Q: What does PBEsol give for Co2NpGe2 [I4/mmm]?
A: The volume is 15.2 A^3/atom.

Task: estimate the HSE06 result for AgRbC2 [P42/mmc].
Answer: enthalpy of formation 0.35 eV/atom

Q: What does HSE06 give for ordered Mg0.25Hg0.25Zn0.5Te0.25Se0.75 [Cm] ((001) in-plane biaxial strain of -1.5%)?
A: The maximum first-shell Mg–neighbour separation r_max is 2.752 angstrom and the perpendicular strain ε⊥ along the (001) normal is 1.799 %.

Q: What does PBEsol give for Ga3Y5N8 [C222]?
A: The volume is 12.7 A^3/atom.

Q: What does r²SCAN give for SnSi2 [Pm]?
A: The enthalpy of formation is 0.15 eV/atom.

Task: estimate the r²SCAN result for Ni2PdSi2 [I4/mmm] (2 GPa).
Answer: optical reflectance for 589 nm light 58.85 %, real refractive index (589 nm) 2.952, extinction coefficient κ (λ = 589 nm) 3.616, real refractive index (193 nm) 1.696 and extinction coefficient κ (λ = 193 nm) 1.990

Task: estimate the PBEsol+DMFT result for Ga2PdPtSc2 [P-6m2] (cell parameters taken from Ti2PtPdGa2).
Answer: maximum PM-phase persistent d-shell moment 0.000 Bohr magnetons, largest instantaneous d-shell moment m_inst 0.779 Bohr magnetons and mass enhancement m*/m 1.003

Task: estimate the vdW-DF-cx result for AgCu2Cl4 [P-42m] (at 1 GPa).
Answer: average DOS within approximately ±0.2 eV of the Fermi level 1.031 states/eV per atom

Task: estimate the PET-OMat-S (machine-learned potential) result for InAlP2 [P3m1].
Answer: volume 23.5 A^3/atom

Q: What does r²SCAN give for ordered Zr3Mo0.5W0.5N6 [Cm] (+1.5% [010] uniaxial strain)?
A: The calculated Eg (direct) is 2.079 eV.

Q: What does PET-OMAD-S (machine-learned potential) give for ordered Zn0.2Hg0.8Se0.2Te0.8 [Imm2]?
A: The volume is 32.1 A^3/atom.

Task: estimate the PBEsol+DMFT result for NaFeAlH6 [P312] (-1.5% biaxial strain in the (0001) plane).
Answer: maximum PM-phase persistent d-shell moment 0.058 Bohr magnetons and largest instantaneous d-shell moment m_inst 1.294 Bohr magnetons

Q: What does EAM (force field) give for Co4MoTi3 [R-3m]?
A: The elastic tensor component C44 is 36.21 GPa, the Poisson's ratio νH in the Hill approximation is 0.366, the polycrystalline P-wave velocity is 5.222 km s⁻¹, the transverse elastic wave velocity in the polycrystal is 2.401 km s⁻¹ and the Debye characteristic temperature from elastic data is 333.9 K.

Q: What does r²SCAN give for rock-salt neptunium monophosphide (remark: doubtful)?
A: The elastic tensor component C11 is 214.8 GPa, the elastic tensor component C12 is 101.7 GPa and the elastic tensor component C44 is -17.81 GPa.

Task: estimate the mBJ result for TiHfYKO6 [F-43m].
Answer: me* 0.65 m0

As measured, NbTe2 (distorted 1T (1T') monoclinic, C2/m) has a = 19.39, b = 3.642, c = 9.375 Å (300 K, X-ray diffraction, on the paper's own axes). As measured, unstrained NbTe2 (C2/m) has a density of 7.6 g/cm³.
Q: What does r²SCAN give for monoclinic NbTe2 [C2/m] (-1% biaxial strain in the (100) plane)?
A: The unit-cell edge length b is 3.657 angstrom, the cell length c is 9.510 angstrom, the ρ_calc is 7.054 g cm⁻³, the ⟨dNN⟩ is 2.748 angstrom, the distance from tellurium to the closest atom in its first coordination shell is 2.675 angstrom and the maximum first-shell Te–neighbour separation r_max is 2.931 angstrom.